DFT results

Compound  Space group  System  Method  Remark  Result  lab value
Ba2CuO2F  R-3m, No. 166  +2% biaxial (0001) strain at constant perpendicular cell length  RS-DDH  -  calculated lowest direct band-gap energy E_dir 4.843 eV  -
MgLu2GeO6  R-3, No. 148  -  HLE16  -  calculated lowest direct band-gap energy E_dir 5.466 eV  -
Ba2ZrTiO6  Fm-3m  +0.75% uniaxial strain along [111]  r2SCAN0+SOC  -  calculated lowest direct band-gap energy E_dir 4.893 eV  -
NaLiSn2Br6  R3  -  HSE  -  calculated lowest direct band-gap energy E_dir 3.704 eV; orientationally averaged effective hole mass (harmonic average) 1.013 m_e; Voigt–Reuss–Hill shear modulus 4.06 GPa; Young's modulus E in the Hill approximation 10.41 GPa; elastic stiffness c11 15.59 GPa; elastic stiffness c12 8.19 GPa  -
Al5As2Sb3  Imm2, No. 44  -  GW (G0W0@r2SCAN)  -  calculated lowest direct band-gap energy E_dir 1.595 eV  -
Rb2BaSrSb2  P-4m2, No. 115  -  LDA  -  calculated lowest direct band-gap energy E_dir 0.997 eV  -
ScInN2  Pmmn, No. 59  -3% strain applied along the [001] axis  OFR2  -  calculated lowest direct band-gap energy E_dir 2.386 eV  -
Rb2ThPbSeS3  Pm, No. 6  same cell size and shape as K2ThPbSeS3  GGA-PBEsol  -  calculated lowest direct band-gap energy E_dir 1.941 eV  -
SnGeSi6  P-42m, No. 111  -  HSE03  -  calculated lowest direct band-gap energy E_dir 0.540 eV  -
MgZnSe2  R3m, No. 160  -  RS-DDH  -  calculated lowest direct band-gap energy E_dir 2.883 eV  -
ZnGeSe3  R-3, No. 148  -  HSE  -  calculated lowest direct band-gap energy E_dir 0.814 eV  -
AsFCl2  Cm, No. 8  -  LDA  doubtful: it relaxed to a cell whose proportions differ from the given one's by over 8%  calculated lowest direct band-gap energy E_dir 3.383 eV  -
SrCdBiF  P4/nmm, No. 129  +2% strain applied along the [110] axis  PBEsol+D3(BJ)  -  calculated lowest direct band-gap energy E_dir 0.204 eV  -
Ga4NP2As  Cm, No. 8  biaxial ε∥ = +1.2%, (001) plane  HSE  -  calculated lowest direct band-gap energy E_dir 0.483 eV  -
LaHfNbO6  P-31c  -0.5% biaxial strain in the (0001) plane  HSE  -  calculated lowest direct band-gap energy E_dir 5.431 eV  -
InS  Pnnm, No. 58  -  r2SCAN0  -  calculated lowest direct band-gap energy E_dir 3.471 eV  smallest direct gap = 2.58 eV (orthorhombic, single crystal, 10 K, optical absorption)
zinc-blende CdSe  F-43m, No. 216  +2% strain applied along the [110] axis  WC  -  calculated lowest direct band-gap energy E_dir 0.390 eV  unstrained CdSe (zincblende, F-43m): band gap = 1.67 eV
NaBiTe2  R3m, No. 160  same cell size and shape as InBiTe2  RS-DDH+SOC  -  calculated lowest direct band-gap energy E_dir 0.909 eV  -
BaZrS3  Cmmm, No. 65  -  HSE  -  calculated lowest direct band-gap energy E_dir 1.426 eV  BaZrS3 (Pnma): band gap = 1.78 eV (powder, diffuse reflectance)
Al3NAs2  I-4m2  at 12 GPa  WC  -  calculated lowest direct band-gap energy E_dir 0.702 eV  -
CsLi2F3  I4/mmm, No. 139  -  DD-r2SCANH  -  calculated lowest direct band-gap energy E_dir 12.73 eV  -
MgGa2GeO6  R3, No. 146  -  HSE  -  calculated lowest direct band-gap energy E_dir 5.136 eV  -
cubic CaSiO3 perovskite  Pm-3m  -1% uniaxial strain along [001]  GGA-PBEsol  -  calculated lowest direct band-gap energy E_dir 5.000 eV  -
SnGe5N8  F-43m, No. 216  biaxial ε∥ = +0.8%, (001) plane  GGA-PBEsol  -  calculated lowest direct band-gap energy E_dir 1.624 eV  -